Calculated properties

NaLiTaNbO6 [R3]; SevenNet-l3i5+D3(BJ) (machine-learned potential); lowest q = 0 optical phonon frequency ν_opt (minus sign if imaginary): 134.4 cm^-1
cubic strontium titanium oxide [Pm-3m], (001) in-plane biaxial strain of +3%, no out-of-plane cell relaxation; DFT (PBEsol); lowest q = 0 optical phonon frequency ν_opt (minus sign if imaginary): -227.8 cm^-1; direction-averaged optical dielectric constant: 6.478 [experiment: unstrained SrTiO3 (Pm-3m): electronic permittivity 5.8 (powder, infrared reflectivity fit)]
In2GaAlSb4 [P-4m2]; SevenNet-l3i5 (machine-learned potential); lowest q = 0 optical phonon frequency ν_opt (minus sign if imaginary): 34.35 cm^-1
monoclinic Pb3GeTeSe3 [Cm]; r2SCAN meta-GGA; lowest q = 0 optical phonon frequency ν_opt (minus sign if imaginary): -29.55 cm^-1
tetragonal ZrHfMg2O6 [P4/mmm]; SevenNet-0 (machine-learned potential); lowest q = 0 optical phonon frequency ν_opt (minus sign if imaginary): -242.1 cm^-1
hexagonal WMoS4 [P-6m2], +1% equibiaxial strain in (0001); GFN1-xTB (tight binding) (remark: doubtful: it relaxed to a cell whose proportions differ from the given one's by over 8%); lowest q = 0 optical phonon frequency ν_opt (minus sign if imaginary): 22.86 cm^-1
hexagonal PtFeP [P-62m]; SevenNet-l3i5 (machine-learned potential); lowest q = 0 optical phonon frequency ν_opt (minus sign if imaginary): -123.3 cm^-1
WZ gallium(III) arsenide; PBE+D3(BJ); lowest q = 0 optical phonon frequency ν_opt (minus sign if imaginary): 52.19 cm^-1
BaZrO3 [I4/mcm]; rigid-ion Morse (force field) (remark: doubtful: the result may have an error that comes from the set-up or the analysis); lowest q = 0 optical phonon frequency ν_opt (minus sign if imaginary): 134.6 cm^-1
rhombohedral NbInS4 [R-3m]; PET-OMat-S (machine-learned potential); lowest q = 0 optical phonon frequency ν_opt (minus sign if imaginary): -33.99 cm^-1
h-Al2Ti, -2.4% equibiaxial strain in (001); DFT (PBE); lowest q = 0 optical phonon frequency ν_opt (minus sign if imaginary): 229.3 cm^-1
InAlPBi [Pmm2]; r2SCAN meta-GGA; lowest q = 0 optical phonon frequency ν_opt (minus sign if imaginary): 55.30 cm^-1
hexagonal Mo3NbN4 [P-6m2]; DFT (PBEsol); lowest q = 0 optical phonon frequency ν_opt (minus sign if imaginary): 132.4 cm^-1
hexagonal ZnCsBr3 [P6_3/mmc]; DFT (PBEsol); lowest q = 0 optical phonon frequency ν_opt (minus sign if imaginary): 32.45 cm^-1
MoSTe, two-dimensional (2D) nanosheet; PET-OMat-S (machine-learned potential); lowest q = 0 optical phonon frequency ν_opt (minus sign if imaginary): 157.2 cm^-1
B4N3P [Pmm2]; GFN1-xTB (tight binding); lowest q = 0 optical phonon frequency ν_opt (minus sign if imaginary): -318.8 cm^-1